formula, space group, case, theory, atomic volume [Å³ per atom], experiment
Ga₅N₄As, Imm2, -, DFT (PBEsol), 13.1, -
LiCu₃, R3̄m, -, HISS, 12.2, -
Ti₃GeO₈, P4̄m2, -, DFT (PBEsol), 23.4, -
CuPtF6, R-3, -2% uniaxial strain along [0001], SevenNet-0 (machine-learned potential), 13.0, unstrained CuPtF6 (P-1): volume 12.28 Å³/atom (diffraction)